DFT results

r2SCAN meta-GGA predicts that tetragonal MgZn4S5 (#82) (temperature: 300, grain: 20) has a c-axis κ_lat at 300 K from first-principles Boltzmann transport (r²SCAN) of 19.72 W/m·K. r2SCAN+rVV10 gives the (112) face of tetragonal PdIn4 (#125) a γ_surf of 0.74 J/m2. r2SCAN meta-GGA gives monoclinic Ho2IrCu (#11) a V/N of 20.8 A^3/atom. r2SCAN meta-GGA predicts that orthorhombic K2MgS2 (#72) has a theoretical density of 2.00 g/cm³, a formation energy with respect to competing phases of -35 meV/atom and a crystal binding energy relative to isolated atoms of 3.38 eV/atom. phonons alone in r2SCAN, at 300 K gives B2 ScAl (Pm-3m) an electron mean free path λ at 300 K (r2SCAN, with any SOC correction) of 13.7 nm and a ρph(300 K) of 14.64 μΩ·cm. r2SCAN with independent particles and HSE06's gap, at long wavelengths predicts that monoclinic LaMnN3 (#12) has a long-wavelength birefringence in the independent-particle approximation of 0.986 and an independent-particle refractive index in the long-wavelength limit of 2.99. the Boltzmann equation for a metal (r2SCAN, scaled by Ziman's formula, with PBEsol's spin-orbit correction) gives tetragonal Ta5Ge3 (#140) a r2SCAN Ziman electron-phonon resistivity at 77 K, SOC-corrected where applicable of 7.15 μΩ·cm. r2SCAN meta-GGA gives Rb3PtO4 (I4/mmm) a calculated Eg (direct) of 1.00 eV. HSE06 hybrid DFT predicts that chalcopyrite lithium gallium telluride has a calculated Eg (direct) of 2.64 eV. In the lab, it shows a band gap of 2.41 eV (chalcopyrite, single crystal, 298 K). r2SCAN+rVV10 gives the (101) face of tetragonal ZnSnBi2 (#122) a γ_surf of 0.56 J/m2. r2SCAN+DMFT at 600 K with a fixed double counting predicts that orthorhombic Mn3FeGe2 (#38) (double counting: fixed, bands: r2scan, kelvin: 600, wavelength: 5000) has an energy gap of the paramagnetic phase in the DMFT optical-response calculation of 0.0 eV, a DMFT-calculated reflectivity R at λ = 5000 nm of 81 %, an α_DMFT(λ = 5000 nm) of 24.4 per μm, a DMFT optical conductivity integrated up to 0.5 eV, normalized to the band-structure value of 52 %, a solar absorptance αs of a planar surface (DMFT) of 44.7 % and a DMFT luminous transmittance of a 10 nm thick metallic film of 27 %. r2SCAN, with independent particles gives cubic Tb4IrAg (#216) a k (film, λ = 193 nm) of 1.69, a film n at 193 nm of 1.27 and a thickness giving an optical density (OD) of 3 at a wavelength of 193 nm of 65 nm. r2SCAN+U, Reuss's bound at 300 K gives monoclinic vanadium(III) oxide a B_Reuss at 300 K at the r2SCAN+U level of 208.2 GPa. Experiment gives V2O3 (α-Al2O3 type (trigonal), R-3c) a bulk modulus of 170.4 GPa (single crystal, 298 K, adiabatic, Hill average, ultrasonic pulse). HSE06 hybrid DFT predicts that rutile GeO2 (P42/mnm) (temperature: 300) has a c-axis lattice thermal conductivity at 300 K from the Boltzmann transport equation with HSE06 of 62.84 W/m·K. Experiment gives GeO2 (P42/mnm) a thermal conductivity of 52.9 W/(m K) (film, 1100 nm, along c, 300 K, time-domain thermoreflectance). Boltzmann equation in the hybrid HSE06 predicts that tetragonal Ag2HgGeTe4 (#82) has an off-diagonal share of the phonon thermal conductivity at 300 K calculated with HSE06 of 10.44 %, a max/min LTC anisotropy at 300 K (DFT-HSE06 + BTE) of 1.04, a lattice thermal conductivity along the least conductive direction at 300 K (BTE, HSE06) of 0.77 W/m·K, a mean phonon Γ/ω (HSE06, 300 K) of 5.8 % and an average lattice thermal conductivity at 300 K from the Boltzmann transport equation (HSE06) of 0.79 W/m·K. r2SCAN meta-GGA predicts that the (100) surface of PtBiSb (P213) has a work function of 4.46 eV.